First-principles data

Formula; Symmetry; Case; Theory; Remark; Result; experiment
Ag4Zn3 intermetallic; I4/mmm, No. 139; -; MACE-MPA-0 (machine-learned potential); doubtful: it relaxed to a cell whose proportions differ from the given one's by over 8%; lowest zone-center optical phonon frequency (negative if imaginary) 46.54 1/cm; -
LiSbO2; P2_1/m, No. 11; -; rev-vdW-DF2; doubtful; conduction-band effective mass 0.90 m_0; -
strontium copper oxide SrCu2O3; Pmmn, No. 59; -3% [001] uniaxial strain, lateral dimensions fixed; PET-OMat-S (machine-learned potential); -; "energy difference ΔE with respect to the unstrained lattice 4.035 meV/atom; tension-positive uniaxial stress -3.195 GPa"; -
Cd2Sn2HgTe5; P-1; P-1 order with 56% unlike pairs; HSE06 hybrid DFT; -; D(E) averaged from about 0.4 eV below to about 0.4 eV above E_F 0.207 states/eV per atom; -
SnAg2SbS4; P2/m, No. 10; -; PET-OMat-S (machine-learned potential); -; E_form -0.2 eV/atom; -
thortveitite (scandium pyrosilicate); C2/m, No. 12; P = 10 GPa; rSCAN; -; computed direct gap E_g,dir 5.423 eV; -
strontium cadmium antimonide Sr2CdSb2; Cmc2_1, No. 36; -; HSE12s; -; computed band gap E_g 1.2 eV; -
Ti2Rh4NiPd intermetallic; Cmmm, No. 65; -; GGA-PBEsol; -; volume 13 Å3/atom; -
Ti5Ru3 intermetallic; P4/mmm, No. 123; +1.6% (100) biaxial strain; PET-OMat-S (machine-learned potential); -; "energy difference ΔE with respect to the unstrained lattice 8.097 meV/atom; avg. in-plane stress (+ = tension) 5.230 GPa"; -
C6F4I2; P21/c; +2% biaxial strain in the (001) plane, other dimensions held; r2SCAN+rVV10+SOC; -; hole eff. mass (directional harmonic avg.) 1.950 m_0; -
In2Si2O7; Fd-3m; +5.4% shear strain between [001] and [110]; HSE06 hybrid DFT; -; "average nearest-neighbor distance 1.845 Å; shortest center-to-vertex distance in the In coordination polyhedron 2.024 Å; maximum first-shell bond length around indium 2.052 Å"; -
YScInN3; Imm2; +1.5% uniaxial strain along [001]; GGA-PBEsol; -; "maximum first-shell bond length around scandium 2.334 Å; average lateral strain -0.345 %"; -
oxygen; I4/mmm, No. 139; P = 2 GPa; TPSS; -; "D(E) averaged from about 0.2 eV below to about 0.2 eV above E_F 0.373 states/eV per atom; Fermi velocity averaged over the Fermi surface 5.762 10⁵ m/s"; -
WNi7 intermetallic; Fm-3m, No. 225; -; PET-OMat-S (machine-learned potential); -; lowest zone-center optical phonon frequency (negative if imaginary) 92.77 1/cm; -
Hg4MgSeTe4; Imm2, No. 44; -; HSE06 hybrid DFT; -; computed direct gap E_g,dir 0.405 eV; -
Mn2Cd5Ga; Pbam; -; PET-OMat-S (machine-learned potential); -; volume 19 Å3/atom; -
Ti8Ru3Pd intermetallic; P4/mmm, No. 123; -; PET-OMat-S (machine-learned potential); -; E_form -0.5 eV/atom; -
γ-trisilicon tetranitride; Fd-3m, No. 227; -; revTPSS; -; median of the energy distribution of optical transitions 10.18 eV; -
C8H6O4; P-1, No. 2; -; r2SCAN+D3(BJ); without LO-TO splitting; highest Γ-point phonon frequency 3242 1/cm; -
lithium silver tantalum selenide LiAg2TaSe4; I-4, No. 82; uniaxial strain ε = -3% along [100]; GLLB-SC; doubtful; hole eff. mass (directional harmonic avg.) 0.976 m_0; -
RbNa2Bi intermetallic; Fm-3m, No. 225; -; TASK; -; computed direct gap E_g,dir 2.017 eV; -
Mg3Hg2S4Se; I-4m2, No. 119; -; r2SCAN meta-GGA; -; conduction-band effective mass 0.20 m_0; -
cobalt hafnium germanide Co2HfGe2; I4/mmm, No. 139; -; DFT-LDA; doubtful: it includes the strain energy of another functional's geometry; E_form -0.5 eV/atom; -
yttrium indium aluminum phosphide YIn2AlP4; I4/mmm, No. 139; -; SCAN+rVV10; -; computed band gap E_g 0.0 eV; -
Ta2Te3; C2/m; +0.5% biaxial strain in the (001) plane; r2SCAN+D3(BJ); -; "D(E) averaged from about 0.2 eV below to about 0.2 eV above E_F 0.322 states/eV per atom; energy difference ΔE with respect to the unstrained lattice 0.400 meV/atom; avg. in-plane stress (+ = tension) 0.556 GPa"; -
Cu8Ga intermetallic; I4/mmm, No. 139; uniaxial strain ε = +2% along [001]; r2SCAN meta-GGA; -; volume 12 Å3/atom; -
AgCu3 intermetallic; Pmmn, No. 59; -; DFT-LDA; -; D(E) averaged from about 0.2 eV below to about 0.2 eV above E_F 0.299 states/eV per atom; -
La5PSb4; I4/mmm, No. 139; +1.2% (001) biaxial strain; PET-OMat-S (machine-learned potential); -; "energy difference ΔE with respect to the unstrained lattice 3.970 meV/atom; avg. in-plane stress (+ = tension) 1.526 GPa"; -
hexagonal tungsten monocarbide; P-6m2, No. 187; -; r2SCAN meta-GGA; -; "D(E) averaged from about 0.2 eV below to about 0.2 eV above E_F 0.131 states/eV per atom; G_VRH 295.4 GPa; Young's modulus E in the Hill approximation 712.5 GPa; C11 735.2 GPa; C12 241.3 GPa; C13 176.5 GPa"; shear modulus = 304 GPa (polycrystal, ultrasonic velocities to 14 GPa), Young's modulus = 700 GPa (hexagonal), C11 = 720 GPa (single crystal), C12 = 254 GPa (single crystal, ultrasonic pulse-echo), C13 = 267 GPa (single crystal)
Ag3In4 intermetallic; R-3m, No. 166; -; PET-OMAD-S (machine-learned potential); -; lowest zone-center optical phonon frequency (negative if imaginary) 14.32 1/cm; -
niobium diphosphide; C2/m, No. 12; -2% (010) biaxial strain; HSE06 hybrid DFT; -; "energy difference ΔE with respect to the unstrained lattice 19.07 meV/atom; avg. in-plane stress (+ = tension) -9.031 GPa"; -
Sr5Ag; P4/mmm; -2% biaxial strain in the (100) plane; HISS; -; volume 47 Å3/atom; -